First-principles data

wurtzite GaP (P63mc), temperature: 300, bands: hse06, carriers: holes, doping: 19; AMSET (r2SCAN's bands fitted to HSE06's, with spin-orbit coupling); hole mobility at 300 K (AMSET): 235 cm²/(V s); hole drift mobility along the second-best axis at T = 300 K from AMSET: 276 cm²/(V s); POP share of the total hole scattering rate at 300 K (pure crystal): 89 %; Fröhlich scattering rate for holes in the pristine material at 300 K: 10.7 per ps; hole mobility at p = 10¹⁹ cm⁻³ and 300 K (AMSET): 98 cm²/(V s); electrical conductivity σ computed with AMSET for 10¹⁹ cm⁻³ hole doping at 300 K: 157 S/cm [lab value: GaP (F-43m): hole mobility = 150 cm²/(V s) (300 K, handbook's upper value for pure samples)]